Calculated properties

rhombohedral Ni4In3SnO12 in R3
functional: r²SCAN
shear modulus: 79 GPa
Young's modulus: 207 GPa

V2Si4O13 in C2
functional: r2SCANh
computed least direct gap: 3.91 eV
density: 2.51 g/cm³
energy above competing phases: 59 meV/atom

Mg2Ta2Mo3Si2N10 in R3m, (0001) surface
functional: r²SCAN
work function: 5.52 eV

orthorhombic OsGaAl in Fdd2, hydrogen interstitial (H_i)
functional: the study of a defect (r2SCAN, against HSE06's band edges)
defect's formation energy in mid-gap, under the growth that favours it: 1.85 eV

cubic Li6O2Te in Fd-3m
functional: r²SCAN
shear modulus: 34 GPa
Young's modulus: 82 GPa

rhombohedral Ti2GaSnC in R3m, (0001) facet
functional: r²SCAN
adsorption energy of whole H2O in r2SCAN: -0.46 eV

orthorhombic BaHfTe3 in Cmcm
functional: r²SCAN
formation energy: -1.40 eV per atom

cubic Ru2HfSi in Fm-3m
functional: r2SCAN+rVV10
net magnetic moment: 0.00 μB per atom

tetragonal Zr5Al13Ge2 in I4/m
functional: r²SCAN
net magnetic moment: 0.00 μB per atom

tetragonal Zr3Co39Ga38 in P4/m
functional: r²SCAN
volume: 12.1 Å³ per atom

orthorhombic CaY2HfSe6 in Fdd2
functional: r2SCAN+rVV10
volume: 27.3 Å³ per atom

rhombohedral Pt2Hg3 in R-3c
functional: r²SCAN
formation energy: 0.03 eV per atom

La4LuON4 in C2/m
functional: r2SCAN+rVV10
formation energy: -2.01 eV per atom

cubic NaSr4B3N6 in Im-3m
functional: r2SCAN+rVV10
volume: 15.1 Å³ per atom
expt.: volume = 15.48 Å³/atom (diffraction)

tetragonal SrThSc2IrGeN in P4/nmm
functional: r²SCAN
formation energy: -1.22 eV per atom

NaSbO2(OH)2 in C2/c
functional: r2SCAN+rVV10
shear modulus: 27 GPa
Young's modulus: 70 GPa

tetragonal ZnAl4SiAs6 in I-42d
functional: HSEsol
computed band gap: 1.85 eV

triclinic Cs2Mg2PtTiSb2O12 in P-1
functional: r²SCAN
mean surface energy of the equilibrium shape: 0.68 J/m²
share of the equilibrium shape on its main form of face: 27 %
flatness of the equilibrium shape: 1.04
elongation of the equilibrium shape: 2.27
formation energy of a 5 nm particle: -1.953 eV per atom

cubic Sc3TiRh4BiTe3 in P-43m
functional: r2SCAN+rVV10
volume: 20.3 Å³ per atom

Sb(N3)3 in P-1, (1-10) surface
functional: r2SCAN+rVV10
surface energy: 0.18 J/m²

orthorhombic CsBeAlTe2Se in C2221
functional: r2SCAN+rVV10
bulk modulus: 16 GPa

NaGe28MoTe6Se24 in P1
functional: HSE
computed band gap: 0.85 eV

hexagonal MgPt2Si in P63/mmc, (10-11) facet
functional: r²SCAN
surface energy: 1.39 J/m²

orthorhombic CuNb2O6 in Immm
functional: r²SCAN
formation energy: -2.38 eV per atom